Simulation summary

SevenNet-0 (machine-learned potential) run on Er2CuAl3 [R-3m], -0.8% uniaxial strain along [0001] finished: average volume per atom = 18.9 Å³/atom
DFT (PBE) run on GaScNAs [P3m1] finished: single-crystal elastic constant C13 = 40.79 GPa, single-crystal elastic constant C33 = 140.9 GPa, single-crystal elastic constant C44 = 25.24 GPa
SCAN run on D022 tantalum trialuminide [I4/mmm], at 16 GPa finished: average volume per atom = 14.1 Å³/atom [expt.: TaAl3 (I4/mmm) at ambient pressure: volume = 15.75 Å³/atom (293 K, diffraction)]
DFT (PBE) run on cubic Mn3Ga [Fm-3m], +1% biaxial strain in the (001) plane, other dimensions held (remark: not the ground state) finished: average nearest-neighbor distance = 2.507 Å, shortest center-to-vertex distance in the Mn coordination polyhedron = 2.507 Å, maximum distance from Mn to its first-shell neighbors = 2.507 Å